DFT results

Compound, Space group, Case, experiment, Method, Remark, Result
ordered Sn₀.₂₅Si₀.₇₅, #156, -, -, HSE06, -, computed band gap 0.47 eV
Ni₃IrRu₄, #42, -, -, r²SCAN, -, density of states within about 0.2 eV of the Fermi level 1.178 states/eV per atom
TaNbO5, I4mm, -, -, r²SCAN, doubtful: it includes the strain energy of another functional's geometry, energy of formation -2.76 eV/atom
Y₄Sb₂Se₃, #215, -, -, r²SCAN, doubtful: the gap is so narrow that the bands may be inverted, hole mass (harmonic mean over directions) 0.150 m_e
tetragonal PbTiO3, P4mm, -, -, GW (G0W0@LDA), -, computed smallest direct gap 4.399 eV
rhombohedral BaTiO3, R3m, -, volume = 12.83 Å³/atom (diffraction), PBEsol, -, volume 12.8 Å³/atom
ordered PbS₀.₂Te₀.₈, #139, external pressure of 1.5 GPa, -, PBEsol, -, lattice constant a 4.450 Å; lattice constant c 31.34 Å; density 8.447 g/cm³; mean distance to the nearest neighbour 3.074 Å; shortest distance from Pb to its first shell of neighbours 2.903 Å; longest distance from Pb to its first shell of neighbours 3.257 Å
NbW3S4Se4, P3m1, -, -, GFN1-xTB (tight binding), -, elastic constant C33 90.79 GPa; elastic constant C44 4.24 GPa